First-principles data

| Compound | Space group | System | Functional | Calculated band gap [eV] | observed |
|---|---|---|---|---|---|
| β-lead(II) oxide | Pbcm, No. 57 | - | an optimally tuned hybrid with spin-orbit coupling | 2.96 | band gap 2.8 eV (massicot (β), approximate value) |
| RbBa4Sb3O | I4/mcm | - | HSE06 | 1.56 | - |
| Be2SnGeAs4 | I-4 | - | HSE06 | 1.30 | - |
| AgAuCdLa2 | Cmmm, No. 65 | - | r2SCAN | 0.00 | - |
| BaCaSn | Pnma, No. 62 | - | r2SCAN | 0.51 | - |
| Mg2P3SbSi2 | C2, No. 5 | - | HSE06 | 1.61 | - |
| GeTe2 | P-3m1 | - | HSE06 | 0.00 | GeTe2 (phase not stated): optical gap 0.84 eV (film, annealed at 80 °C, partly crystallised, Tauc plot) |
| Ba2Pd3Si5 | Ibam, No. 72 | - | HSE06 | 0.00 | - |
| Ca5(PO4)3Br | P63/m | - | HSE06 | 6.25 | - |
| Li2MgN2Zn | R3m, No. 160 | - | HSE06 | 2.63 | - |
| Cd2Se3TeZn2 | C2, No. 5 | - | DD-r2SCANH with spin-orbit coupling | 1.95 | - |
| LiSrAs | Pnma | - | HSE06 | 1.72 | - |
| FeSi-type GeRu | - | - | HSE06 | 0.61 | band gap 0.15 eV (B20 cubic, ceramic, electrical resistivity) |
| HfS4Sr2 | Pbam, No. 55 | - | r2SCAN+rVV10 | 1.80 | - |
| AlAsSe3 | Cmc21, No. 36 | - | G0W0 with spin-orbit coupling | 1.52 | - |
| Ag2Al5 | R-3m, No. 166 | - | r2SCAN | 0.00 | - |
| Ba(ClO3)2·H2O | C2/c | - | HSE06 | 7.10 | - |
| Ba3Cl8Pb | Pm, No. 6 | - | GW (G0W0@HSE06) | 6.46 | - |
| TiRuAs | Ima2 | - | r2SCAN | 0.00 | - |
| ordered Mg0.125Zn0.875O | Cm, No. 8 | - | HSE06 | 2.82 | - |
| B2BeC2 | Pmmn, No. 59 | - | r2SCAN+rVV10 | 0.37 | - |
| layered perovskite strontium pyroniobate | Cmc21, No. 36 | - | HSEsol | 4.14 | band gap 4.0 eV (layered perovskite) |
| Ga2GeO5 | Cmcm, No. 63 | - | HSE06 | 4.55 | - |
| BCAO | R-3, No. 148 | - | r2SCAN | 1.20 | - |
| CdLiNaO2 | P3m1, No. 156 | - | HSE06 | 2.44 | - |
| Co4Fe3Mn | Im-3m, No. 229 | - | r2SCAN | 0.00 | - |
| O6Ra3Ru | C2/m, No. 12 | - | HSE06 | 1.16 | - |
| AgMg4Pt2 | Immm, No. 71 | spin polarisation off | r2SCAN | 0.00 | - |
| Ga2HfMgN4 | I-42m, No. 121 | - | HSE06 | 3.45 | - |
| BaK2O7Sb2 | I4/mmm, No. 139 | - | HSE06 | 1.73 | - |
| TiW3 | Fm-3m, No. 225 | - | r2SCAN | 0.00 | - |
| ordered GaSb0.25As0.75 | P-43m, No. 215 | - | r2SCAN | 0.43 | GaSb0.25As0.75 (alloy, F-43m): band gap 1.08 eV (film, 300 K, photoemission) |